{"compound": "Pt2Sn3", "space_group": "P63/mmc", "system": "copper dopant on a platinum site (CuPt), 25% Cu doping", "method": "LDA (VWN)", "near-Fermi-level density of states (DOS, window half-width ≈ 0.4 eV) [states/eV per atom]": 0.342}
{"compound": "Ti3Co2Al3", "space_group": "P-62m", "system": "(10-10) surface, 5.8 Å thin film", "method": "TM", "E_vac − EF [eV]": 4.19}
{"compound": "Mg5CuZn4", "space_group": "P4/mmm", "system": "neutral magnesium-site vacancy (VMg) (site 3 of 3), supercell of 40 atoms", "method": "PBEsol", "near-Fermi-level density of states (DOS, window half-width ≈ 0.4 eV) [states/eV per atom]": 0.326}
{"compound": "TiNb2Mo5", "space_group": "I4/mmm", "method": "PET-OMAD-S (machine-learned potential)", "polycrystalline transverse sound velocity [km s⁻¹]": 2.494, "ΘD (elastic) [K]": 333.8}
{"compound": "InAsS3", "space_group": "Pnma", "system": "Sb substituting for As, 1 in 8", "method": "LDA", "remark": "doubtful: it includes the strain energy of another functional's geometry", "substitutional energy [eV]": -0.44}
{"compound": "LaCo2P2", "space_group": "P4/nmm", "method": "SOGGA", "remark": "doubtful: it includes the strain energy of another functional's geometry", "ΔHf [eV/atom]": -1.07}
{"compound": "zinc gallium selenide", "space_group": "P-42m", "system": "mercury dopant on a gallium site (HgGa), 1/8 substitution", "lab value": "undoped ZnGa2Se4 (phase not stated): band gap = 2.2 eV (298 K, approximate value)", "method": "r2SCAN", "computed largest gap near EF [eV]": 1.569, "computed gap between the highest occupied and lowest unoccupied levels [eV]": 0.000}
{"compound": "MgRuNiGa", "space_group": "Pmmm", "system": "neutral H interstitial, 32-atom cell", "method": "r2SCAN", "largest displacement magnitude among host-lattice atoms [Å]": 0.117}
{"compound": "TaWMoP3", "space_group": "R3", "system": "chromium dopant on a tungsten site (CrW), 1/4 substitution", "method": "HSE06", "near-Fermi-level density of states (DOS, window half-width ≈ 0.4 eV) [states/eV per atom]": 0.379}
{"compound": "orthorhombic calcium metaplumbate", "method": "HISS", "computed minimum direct energy gap [eV]": 2.200}
{"compound": "SrBi2HfO6", "space_group": "R3", "system": "neutral Li interstitial, 30-atom cell", "method": "PBEsol", "total magnetic moment per cell [μ_B]": 1.001, "largest atomic spin magnetic moment [μ_B]": 0.356}
{"compound": "CaLa2Cu2Al7", "space_group": "C2/m", "system": "neutral Cu-on-La antisite, 36-atom cell, from the pure elements", "method": "PET-MAD-S 1.6 (machine-learned potential)", "energy of formation [eV]": 1.88}
{"compound": "Au", "space_group": "Im-3m", "method": "PBEsol", "remark": "doubtful", "near-Fermi-level density of states (DOS, window half-width ≈ 0.4 eV) [states/eV per atom]": 0.286}
{"compound": "stannite-type copper cadmium tin sulfide", "lab value": "a = 5.59, c = 10.84 Å (tetragonal)", "method": "r2SCAN", "a-axis length [Å]": 5.583, "c lattice constant [Å]": 10.88}
{"compound": "CsVCl6", "space_group": "F-43m", "system": "(110) surface, 7.1 Å thin film", "method": "HSE06", "ionisation energy [eV]": 8.03}
{"compound": "SnTiO3", "space_group": "P21/m", "lab value": "SnTiO3 (R-3): band gap = 1.82 eV (powder, diffuse reflectance)", "method": "r2SCAN", "computed energy gap [eV]": 2.33}